Calculated properties

At the a learned potential, harmonic, on a structure that the potential relaxed and DFT didn't level, Ag8Cd3Zn12Ga8SnS32 [P1] shows a lowest optical phonon at Γ (negative if imaginary) by a learned potential of 25 cm⁻¹, a highest phonon at Γ without the LO shift by a learned potential of 398 cm⁻¹, a lowest phonon among the waves that double the cell (negative if imaginary) by a learned potential of 17 cm⁻¹, a most imaginary phonon (negative, or 0 if there is none) by a learned potential of 0 cm⁻¹, a top of the phonon spectrum by a learned potential of 402 cm⁻¹ and a mean phonon frequency by a learned potential of 203 cm⁻¹.
According to a learned potential, on slabs that it relaxed and DFT didn't, stannite Cu2ZnSiTe4 [I-42m] (face: (1 1 0)) has a mean surface energy of the equilibrium shape, from slabs that a learned potential relaxed and DFT didn't of 0.54 J/m², a share of the equilibrium shape on its main form of face, from slabs that a learned potential relaxed and DFT didn't of 34 %, a flatness of the equilibrium shape, from slabs that a learned potential relaxed and DFT didn't of 1.2, an elongation of the equilibrium shape, from slabs that a learned potential relaxed and DFT didn't of 1, a sphericity of the equilibrium shape, from slabs that a learned potential relaxed and DFT didn't of 0.95 and a share of the equilibrium shape on {110}, from slabs that a learned potential relaxed and DFT didn't of 0.00 %.
According to r²SCAN, La3GaSi3 [Imm2] (remark: the magnetic order is undecided) has a largest atomic moment of 0.16 μB, a magnetisation of 0.07 T, a size of the spin polarisation at Fermi level of 6 % and a lead of parallel spins over the best other order of 2 meV per magnetic atom.
At the r²SCAN level, the (100) surface of Bi2SeS2 [Pnma] shows a surface energy of 0.12 J/m².
According to r2SCAN+rVV10, RbHoCdSe3 [Cmcm] (remark: 4f moments left out) has a magnetic moment of 0.00 μB per atom.
According to r²SCAN, the (010) surface of Pb16CrZr15O48 [P1] (remark: may be polar) has a surface energy of 0.98 J/m².
According to HSE, Ti3GeO8 [P2/m] has a computed band gap of 3.26 eV.
According to DD-RSH-CAM, Mg4HgS5 [R3m] has a computed band gap by DD-RSH-CAM of 3.16 eV.
According to r2SCAN+rVV10, BiInTe [P-3m1] has a density of 6.85 g/cm³, an energy above competing phases of 37 meV/atom, a cohesive energy of 2.83 eV/atom and a states at Fermi level of 0.04 per eV per atom.
According to r2SCAN+rVV10, SnGe₂As₃ [C2/m] has an elongation of the equilibrium shape of 1.12, a flatness of the equilibrium shape of 3.92, a share of the equilibrium shape on its main form of face of 63 %, a mean surface energy of the equilibrium shape of 0.355 J/m², a formation energy of a 5 nm particle of 0.063 eV per atom and a sphericity of the equilibrium shape of 0.66.
According to r2SCAN+rVV10, Mg₃P₂ [P-3m1] has a density of 2.32 g/cm³, an energy above competing phases of 28 meV/atom and a cohesive energy of 3.29 eV/atom. Measurements on Mg3P2 (Ia-3) find a density of 2.055 g/cm³.
At the r²SCAN level, Be₂SnGeAs₄ [I-4] shows a density of 5.03 g/cm³, an energy above competing phases of 11 meV/atom and a cohesive energy of 3.51 eV/atom.
At the r2SCAN+rVV10 level, Ba₃Nb₂S₇ [I4/mmm] shows an elongation of the equilibrium shape of 1, a flatness of the equilibrium shape of 1.237, a share of the equilibrium shape on its main form of face of 37 %, a mean surface energy of the equilibrium shape of 0.61 J/m², a formation energy of a 5 nm particle of -1.742 eV per atom and a sphericity of the equilibrium shape of 0.89.
At the r2SCAN+rVV10 level, ZnBe3Te4 [P-43m] shows a density of 5.26 g/cm³, an energy above competing phases of 17 meV/atom and a cohesive energy of 3.38 eV/atom.
According to r²SCAN, MgS₂O₇ [P2₁2₁2₁] has a volume of 13.2 Å³ per atom.
At the HSE level, CuV2O6 [P-1] shows a computed least direct gap of 3.79 eV, a density of 3.67 g/cm³ and an energy above competing phases of 2 meV/atom.
According to r2SCANh, BiCu₈Ga₇O₁₆ [C2/m] has a volume of 11.5 Å³ per atom.
At the r²SCAN level, monoclinic WO₂ shows a density of 10.77 g/cm³, a cohesive energy of 6.64 eV/atom and a states at Fermi level of 0.129 per eV per atom. Experimentally, WO2 (P21/c) has a density of 10.82 g/cm³ (δ, theoretical (X-ray) density) and a cohesive energy of 6.63 eV per atom (atomization enthalpy at 298 K, from measured heats, thermochemical cycle).
According to evGW0, BaAl4S7 [Pmn21] has a computed band gap of 5.24 eV.
At the r²SCAN level, Au₄ZnIn₂Sn₃ [P3m1] shows a shear modulus of 17 GPa and a Young's modulus of 47 GPa.
At the HSE level, La8Ga7MoO24 [P-1] shows a density of 7.18 g/cm³ and an energy above competing phases of 27 meV/atom.
At the r2SCANh level, AgCu₇In₈Te₁₆ [I-4] shows a magnetic moment of 0.00 μB per atom.
At the r²SCAN level, anti-Ruddlesden-Popper Ca₄Sb₂O shows a volume of 25.5 Å³ per atom. In experiments on it, the volume is 25.53 Å³/atom (diffraction).
At the r²SCAN level, InAlP₂ [P-4m2] shows a formation energy of -0.55 eV per atom.
At the r²SCAN level, the (20-21) surface of MnFeAs [P-62m] shows a surface energy of 0.99 J/m².
At the HSE level, Cu2BeSnSe4 [I-4] shows a computed least direct gap of 1.23 eV.
According to r²SCAN, TaMnIr2 [P4/mmm] has a density of 17.39 g/cm³, an energy above competing phases of -10 meV/atom, a cohesive energy of 6.96 eV/atom and a states at Fermi level of 0.54 per eV per atom.
According to r²SCAN, In₅S₇ [C2/m] has a density of 4.83 g/cm³, an energy above competing phases of 84 meV/atom, a cohesive energy of 3.40 eV/atom and a states at Fermi level of 0.09 per eV per atom.
At the r²SCAN level, the (0 0 1) surface of Ni₂AuAl [P4/mmm] (spin polarization neglected) shows a work function of 4.89 eV.
According to r²SCAN, Rh₆ZnIn₅ [Cmmm] has a volume of 15.9 Å³ per atom.
According to r2SCAN+rVV10, LiBeN [P2₁/c] has a density of 1.99 g/cm³, an energy above competing phases of 6 meV/atom and a cohesive energy of 4.46 eV/atom.
At the r²SCAN level, the (1 1 2) surface of Fe₃Co₄Al [P4/mmm] shows a surface energy of 2.66 J/m².